DFT results

Ba3CoC4 in C2/m was studied in r²SCAN, where its bulk modulus equals 46 GPa.
CaLaAuSSe2 in Cmcm (at a pressure of 4 GPa) was studied in HSE, where its computed band gap equals 1.97 eV.
Within HSE, L12 TaRh3 is found to have a computed band gap of 0.00 eV.
PtCuAl3 in I4mm was studied in HSE, where its density of states within about 0.2 eV of the Fermi level equals 0.172 states/eV per atom.
Within AM05, ordered PbTe0.5Se0.5 in P4/mmm (in the Ba2TeSe lattice) is found to have a density of states within about 0.2 eV of the Fermi level of 0.546 states/eV per atom and a mean Fermi velocity of 3.522 10⁵ m/s.
Sc2In2Al3N7 in Cm was studied in GLLB-SC (remark: doubtful), where its hole mass (harmonic mean over directions) equals 1.219 m_e.
Within HSE, BaCuSO in Pmmm (uniaxially strained by -0.75% along [001]) is found to have a volume of 20.1 Å³ per atom.
NiAg2Mn2O6 in R3 (at a pressure of 4 GPa) was studied in PBEsol+DMFT, where its largest lasting moment of a d shell in the paramagnet equals 2.932 μB and its largest instantaneous moment of a d shell equals 3.115 μB.
Sn6Ge7Pb3 in Pm was studied in HSE, where its computed band gap equals 0.00 eV.
La2Hf2O7 in C2/m was studied in evGW0@r2SCAN, where its computed smallest direct gap equals 6.266 eV.
Ca2BiTaO6 in Amm2 was studied in GGA-PBEsol, where its hole mass (harmonic mean over directions) equals 1.569 m_e.
Within HSE, GeHfO3 in Pm-3m (at a pressure of 12 GPa) (remark: doubtful) is found to have a hole mass (harmonic mean over directions) of 1.462 m_e.
Y3Si in Pm-3m was studied in GGA-PBEsol, where its volume equals 24.1 Å³ per atom.
Within r²SCAN, calcite-type manganese(II) carbonate (uniaxially strained by +1% along [0001]) is found to have a lattice constant a of 4.763 Å, a lattice constant c of 15.67 Å, a density of 3.720 g/cm³, a mean distance to the nearest neighbour of 1.471 Å, a shortest distance from O to its first shell of neighbours of 1.292 Å and a longest distance from O to its first shell of neighbours of 1.292 Å. Measurements on unstrained MnCO3 (hexagonal, R-3c) find a density of 3.7 g/cm³ (298 K). Measurements on unstrained MnCO3 (rhodochrosite, R-3c) find a = 4.777, c = 15.66 Å (synthetic).
Within DFT-LDA, aluminum in P6/mmm is found to have a volume of 17.9 Å³ per atom. In the lab, Al (Fm-3m) shows a volume of 16.60 Å³/atom (diffraction).
W2MoSe4Te2 in P3m1 ((0001) plane strained biaxially by +1.5%) was studied in TASK, where its hole mass (harmonic mean over directions) equals 1.119 m_e.
Within HSE06+D3(BJ), C4H4GaI3N2 in P-1 (under biaxial strain of -3.6% in the (010) plane, other dimensions fixed) (remark: doubtful) is found to have a mean electron mass of 4.11 electron masses.
La4PTe3 in R-3m was studied in PET-OMat-S (machine-learned potential) (remark: without LO-TO splitting), where its top optical phonon equals 235 cm⁻¹.
In2Al4As5P in P3m1 was studied in HSE (remark: doubtful), where its mean electron mass equals 0.13 electron masses.
Within MACE-MPA-0 (machine-learned potential), ZnGeSe3 in R-3 is found to have a lowest optical phonon at the zone centre (negative if imaginary) of 48.87 cm⁻¹.
Ca2Zr2N5 in P4/mmm (in the Ba2Zr2N5 lattice) was studied in DFT-LDA, where its density of states within about 0.2 eV of the Fermi level equals 0.581 states/eV per atom.
ordered Sc4Al0.5In0.5BiN2 in Imm2 was studied in HSE, where its computed band gap equals 0.00 eV.
Within HSE, RbCdCl2Br in P4/mmm (uniaxially strained by -1% along [001]) is found to have a computed smallest direct gap of 3.263 eV, a hole mass (harmonic mean over directions) of 0.532 m_e, an energy relative to the unstrained cell of 0.280 meV/atom and a uniaxial stress, positive in tension of -0.480 GPa.
uranium arsenide in Pm-3m was studied in HSE03, where its net moment equals 1.47 μB per atom.